Computed values

Ba₂NbSnO₆ (barium niobium tin oxide) [P4/mmm]
functional: r²SCAN
cell volume per atom: 14.1 A^3/atom

C₁₄H₁₄N₄O₆ [P1̄], uniaxial strain ε = +1.2% along [010]
functional: rVV10
E(ε) − E(0): 0.076 meV/atom
uniaxial normal stress (compression negative): 0.225 GPa

mixed-valence perovskite AuCsBr₃, (001)-plane biaxial strain: -1.6%
functional: MACE-MPA-0+D3(BJ) (machine-learned potential)
cell volume per atom: 33.7 A^3/atom

HfZrVSe₆ (hafnium zirconium vanadium selenide) [R3]
functional: rVV10
magnetization M: 0.13 μB/atom

CsRb₂Ag₃As₂ (cesium rubidium silver arsenide) [R3̄m]
functional: PET-MAD-S 1.6 (machine-learned potential)
bulk modulus B: 23 GPa

TiMoN₂ (titanium molybdenum nitride) [R3̄m]
functional: optPBE-vdW
density of states N(E) averaged over approximately E_F ± 0.2 eV: 0.580 states/eV per atom
⟨v_F⟩: 4.949 10⁵ m/s

Sc₂PdSb₃ (scandium palladium antimonide) [P4̄m2], (001)-plane biaxial strain: -0.75%
functional: HSEsol
density of states N(E) averaged over approximately E_F ± 0.2 eV: 0.424 states/eV per atom

zircon-type ScVO4 [I41/amd]
functional: AK13
computed electronic band gap: 3.16 eV
measured: optical gap = 3.49 eV (77 K, lowest band of the luminescence excitation spectrum)

ordered Cd₀.₇₅Hg₀.₂₅S₀.₅Se₀.₅ [R3̄m]
functional: N12
density of states N(E) averaged over approximately E_F ± 0.2 eV: 0.266 states/eV per atom

C₈H₆N₂O₂Se₄ [P1̄]
functional: rVV10
cell volume per atom: 13.0 A^3/atom

Pb₃Si₃C₈ [R3m]
functional: MACE-MPA-0 (machine-learned potential)
remark: doubtful: it relaxed to a cell whose proportions differ from the given one's by over 8%
bulk modulus B: 142 GPa

Rb₂SiAsP [Ima2]
functional: HSE06
enthalpy of formation: -0.52 eV per atom

CdPb₃S₂Se₂ [R3m], (112̄0)-plane biaxial strain: -1.5%
functional: TASK
electron effective mass m*: 0.27 m_0

Fe₂Ca₃O₅Br₂ [I4/mmm]
functional: PBEsol+DMFT
largest long-lived d-shell local moment in the paramagnetic state: 4.608 μ_B
largest instantaneous d-shell magnetic moment: 4.643 μ_B

ScAg3As2O8 [C2/m], +2.4% biaxial strain in the (100) plane
functional: MS2
remark: doubtful
hole eff. mass (directional harmonic avg.): 3.924 m_0

Si₄H₈N₂S₂ [C2/c], (100)-plane biaxial strain: -3%
functional: LDA
hole eff. mass (directional harmonic avg.): 3.888 m_0

O₂BrF [Cc]
functional: r²SCAN+D3(BJ)
cell volume per atom: 15.9 A^3/atom

Cu₂CdSnTe₄ (copper cadmium tin telluride) [Aem2]
functional: BEEF-vdW
computed electronic band gap: 0.00 eV

γ-trisilicon tetranitride, uniaxial strain ε = -0.8% along [110]
functional: GFN1-xTB (tight binding)
electron effective mass m*: 1.05 m_0
measured: Si3N4 (amorphous): electron mass = 0.5 m_e (film, approximate value)

ordered Mg₀.₅Zn₀.₅PbP₂O₈ [C2/m], using the MgZnSn₂P₄O₁₆ cell parameters
functional: PBEsol
electron effective mass m*: 0.54 m_0

Zn₆S₂Te₃Se [P1]
functional: Stillinger-Weber (force field)
cell volume per atom: 24.6 A^3/atom

NbScSnBaO₆ [R3m]
functional: PBEsol
electron effective mass m*: 0.99 m_0

C4H9PO4Se [Pc]
functional: HLE16
computed E_g^dir: 4.185 eV

Ni₂CuAuS₈ (nickel copper gold sulfide) [C2/m]
functional: r²SCAN+rVV10
⟨d_NN⟩ (S site, 3-fold coordination): 2.262 Å

vacancy-ordered double perovskite potassium chlorostannate [Fm3̄m], (001)-plane biaxial strain: +1%
functional: r²SCAN
cell volume per atom: 28.0 A^3/atom
measured: unstrained K2SnCl6 (Fm-3m): volume = 27.64 Å³/atom (diffraction)

ZrTa₃C₄ (zirconium tantalum carbide) [C2/m]
functional: vdW-DF-cx
density of states N(E) averaged over approximately E_F ± 0.2 eV: 0.299 states/eV per atom

C15 Ni₂Sc, under 2.5 GPa pressure
functional: r²SCAN
cell volume per atom: 13.2 A^3/atom
measured: Ni2Sc (Fd-3m) at ambient pressure: volume = 13.72 Å³/atom (diffraction)

AlHgNO [Pmma]
functional: r²SCAN
computed E_g^dir: 2.276 eV

Nb₁₀Pb₇ intermetallic [P3̄1m], (0001)-plane biaxial strain: -1.6%
functional: r²SCAN+SOC
cell volume per atom: 20.9 A^3/atom

C₁₀H₁₀Cl₄N₂Pt [C2/m], under 3 GPa pressure
functional: DD-r²SCANH
computed E_g^dir: 3.114 eV

CdTe₂O₅ [C2/c]
functional: r²SCAN
electron effective mass m*: 0.42 m_0

LaCu₂Ga intermetallic [R3̄m]
functional: PET-OMat-S (machine-learned potential)
bulk modulus B: 74 GPa